Simulation summary

ordered Hf0.5Ti0.5C (space group Cmmm, #65) was studied in LDA, where its density of states within about 0.2 eV of the Fermi energy equals 0.249 states/eV per atom.

MoSn4S10 (space group P-3m1) was studied in PBEsol, where its calculated energy gap equals 0.0 eV.

Within PBEsol, SrZrPd2Bi2 (space group R3m, #160) (remark: doubtful: the gap is so narrow that the bands may be crossed or inverted) is found to have a calculated energy gap of 0.0 eV.

Within PBEsol, Au2ZnO4 (space group I41/amd) is found to have a Debye temperature derived from elastic moduli of 239.7 K.

Within PBEsol, ReMoO6 (space group P6/mmm, #191) (+3% biaxial strain parallel to (10-10)) is found to have a unit cell dimension c of 7.792 angstrom, a crystallographic density D_x of 5.056 g/cm^3, a mean NN distance of 1.902 angstrom, a shortest Re–neighbor distance in the first coordination shell of 1.887 angstrom, a first-shell Re bond distance (max.) of 1.941 angstrom and a strain component in the direction normal to (10-10) of -0.971 %.

Nb2SSeTe2 (space group P3m1) was studied in PBE+D3(BJ), where its density of states within about 0.2 eV of the Fermi energy equals 1.058 states/eV per atom.

Within PBEsol, elpasolite (dipotassium sodium hexafluoroaluminate) is found to have a static dielectric constant ε_0 of 7.

tungsten diphosphide (space group Pa-3, #205) was studied in TPSS (remark: doubtful: it includes the strain energy of another functional's geometry), where its E − E(C2/m) equals 802.4 meV atom⁻¹.

Within PBEsol, galena (lead(II) sulfide) is found to have a mean atomic volume of 26 Å3/atom. When it is measured, the volume is 26.06 Å³/atom (250 K, diffraction).

Al3P2As (space group P3m1) (+1.12% shear strain between [11-20] and [1-100]) was studied in GW (G₀W₀@PBE), where its calculated energy gap equals 2.0 eV.

Within SevenNet-0 (machine-learned potential), HgBe3S2Se2 (space group P3m1, #156) (remark: without LO-TO splitting) is found to have a maximum zone-center phonon frequency (no LO-TO splitting) of 599 cm^-1.

Within PET-OMat-S (machine-learned potential), Ba2CrMnO6 (space group P-3m1, #164) is found to have a mean atomic volume of 14 Å3/atom.